Benchmark for CaTeO3 (P21/c)

Volume: calculated: r²SCAN+rVV10 16.45 Å³/atom; r2SCAN meta-GGA 17.09 Å³/atom | measured: 16.89 Å³/atom (diffraction)